DFT results

We ran DFT (LDA) on CuAgCd2Ga2Se6 (space group P1) and found that its cell volume per atom is 24.1 A^3/atom. When Ga2Al5P7 (space group R3m) is calculated with DFT-PBEsol, the cell volume per atom is 20.4 A^3/atom. We ran BLYP on LiO (space group P42/mnm, #136) ([100] axis strained uniaxially by +0.8%) and found that its cell volume per atom is 10.2 A^3/atom. As measured, unstrained LiO (P63/mmc) has a volume of 8.47 Å³/atom (diffraction). When W2InGaO8 (space group Imm2, #44) is calculated with SevenNet-l3i5 (machine-learned potential), the cell volume per atom is 12.0 A^3/atom. When B2AsSb (space group R3m, #160) (+1.6% biaxial strain parallel to (0001)) is calculated with PET-MAD-S 1.6 (machine-learned potential), the cell volume per atom is 16.3 A^3/atom. We ran PET-MAD-S 1.6 (machine-learned potential) on BaAuIn3 (space group I4mm) (+2% biaxial strain in the (110) plane) and found that its cell volume per atom is 28.4 A^3/atom. We ran SevenNet-l3i5+D3(BJ) (machine-learned potential) on double perovskite Ba2LuBiO6 and found that its cell volume per atom is 15.7 A^3/atom. When Ruddlesden–Popper Cs2PbCl2I2 is calculated with DFT-r2SCAN, the cell volume per atom is 44.5 A^3/atom. We ran DFT-PBEsol on ScZr4Mg (space group Cmmm) and found that its cell volume per atom is 22.3 A^3/atom. When YHfPt4Zn2 (space group P-6m2, #187) is calculated with DFT (LDA), the cell volume per atom is 17.0 A^3/atom. When Al2Ga4PAs5 (space group Pmm2, #25) is calculated with DFT-PBEsol, the cell volume per atom is 22.3 A^3/atom. When MgHgZn2Te4 (space group I-42m) is calculated with DFT-HSE06, the cell volume per atom is 31.7 A^3/atom. When CoNiAl2 (space group Pmc21, #26) is calculated with PET-OMat-S (machine-learned potential), the cell volume per atom is 12.2 A^3/atom. When Sr4Bi2O (space group I4/mmm, #139) is calculated with AM05, the cell volume per atom is 31.2 A^3/atom. When H3SI (space group R3m, #160) is calculated with HSE06+D3, the cell volume per atom is 18.7 A^3/atom. When FeIr7 (space group Fm-3m) (at 10 GPa) is calculated with HISS (remark: not the ground state), the cell volume per atom is 13.4 A^3/atom.